With GGA-PBEsol, we obtain for Lu6As2PSb3 in C2/m a density of states N(E) averaged over approximately EF ± 0.4 eV of 0.188 states/eV per atom, a GH of 49.66 GPa, a Hill-averaged Young's modulus of 122.8 GPa, an isotropic Poisson ratio (VRH) of 0.237, a vL (polycrystal) of 3.959 km/s and a polycrystalline shear wave velocity of 2.325 km/s.
With GGA-PBEsol, we obtain for Sn3Cd2O8 in C2/m a Debye temperature from elastic constants of 325.1 K.
Calculations on cubic boron nitride (+0.75% shear strain between [110] and [001]) with GGA-PBEsol yield a lowest optical-branch frequency at the BZ center (negative for an imaginary mode) of 1037 cm⁻¹.
With PET-MAD-S 1.6 (machine-learned potential), we obtain for InCuAg in I4mm (-3% biaxial strain in the (100) plane) an atomic volume of 16.7 A^3/atom.
With HSE, we obtain for Mg2SeTe in R-3m (-0.5% uniaxial strain along [1-100]) (remark: without LO-TO splitting) a highest Γ-point phonon frequency of 309 cm⁻¹.
With r²SCAN, we obtain for V4CN in C2/m an average distance from the V site to its 3 nearest neighbors of 2.003 Å.
With N12-SX, we obtain for AuK4Cl3 in Pm-3m a theoretical bandgap energy of 4.47 eV.
Calculations on TlAgSiSe4 in I-4 with MS1 yield an atomic volume of 26.9 A^3/atom.
With GGA-PBEsol, we obtain for AlPdCaSi2 in I-4m2 (+3.6% biaxial strain in the (100) plane, other dimensions held) (remark: without LO-TO splitting) a highest Γ-point phonon frequency of 372 cm⁻¹.
Calculations on NaKRbP in F-43m with HSE yield an effective mass of electrons of 0.16 m_e.
With r²SCAN+D3(BJ), we obtain for TiZrRa2O6 in Fm-3m (remark: doubtful) an effective mass of electrons of 0.71 m_e.
With LDA, we obtain for B8 aluminum arsenide (+2.4% biaxial strain in the (0001) plane, other dimensions held) a density of states N(E) averaged over approximately EF ± 0.2 eV of 0.194 states/eV per atom, a mean carrier speed at the Fermi energy of 7.020 10⁵ m/s, an E_strained − E_unstrained of 12.23 meV atom⁻¹ and a mean in-plane normal stress in the tension-positive convention of 4.503 GPa.
With PET-OMat-S (machine-learned potential), we obtain for SrCdICl3 in R3m (remark: doubtful: it relaxed to a cell whose proportions differ from the given one's by over 8%) a GH of 5.34 GPa, a Hill-averaged Young's modulus of 14.26 GPa, an elastic stiffness coefficient c11 of 28.46 GPa, an elastic stiffness coefficient c12 of 19.02 GPa, an elastic stiffness coefficient c13 of 6.99 GPa and an elastic stiffness coefficient c33 of 17.27 GPa.
With HSE, we obtain for Zn2BeSTeSe in C2 a theoretical bandgap energy of 2.63 eV.
With LDA, we obtain for Mg2SbN in R-3m a lowest optical-branch frequency at the BZ center (negative for an imaginary mode) of 49.81 cm⁻¹.
Calculations on InAl2B2N5 in Imm2 (+3% uniaxial strain along [001]) with DSH yield a theoretical smallest valence-to-conduction band gap at the same k-point of 3.992 eV.
With HSE, we obtain for Al2GeS in I-42d (-0.5% biaxial strain in the (110) plane) an atomic volume of 21.8 A^3/atom.
Calculations on Zr6CN5 in P-31m with HSE yield a theoretical bandgap energy of 0.00 eV.
With HSE, we obtain for Mg3ZnS3Se in R3m (+1.5% biaxial strain in the (11-20) plane, other dimensions held) a theoretical bandgap energy of 3.14 eV.
With HISS, we obtain for CaBi2ZrO6 in R-3 an effective mass of electrons of 0.55 m_e.
With LDA, we obtain for niobium monoxide (NbO) in Pm-3m (-0.5% uniaxial strain along [111]) a density of states N(E) averaged over approximately EF ± 0.2 eV of 0.389 states/eV per atom, an E_strained − E_unstrained of 0.257 meV atom⁻¹ and an applied uniaxial stress (σ > 0 for tension) of -1.458 GPa.
With PET-MAD-S 1.6 (machine-learned potential), we obtain for Hg3MgS2Te2 in R3m (remark: without LO-TO splitting) a highest Γ-point phonon frequency of 281 cm⁻¹.
Calculations on Al8NiTi2 in P4/mmm with MACE-MPA-0 (machine-learned potential) yield an elastic stiffness coefficient c44 of 81.47 GPa, an isotropic Poisson ratio (VRH) of 0.249, a vL (polycrystal) of 7.511 km/s, a polycrystalline shear wave velocity of 4.342 km/s and a Debye temperature from elastic constants of 578.8 K.
With MACE-MPA-0+D3(BJ) (machine-learned potential), we obtain for bismuth telluride (Bi2Te3) in C2/m an atomic volume of 34.5 A^3/atom. In the lab, Bi2Te3 (R-3m) shows a volume of 33.87 Å³/atom (diffraction).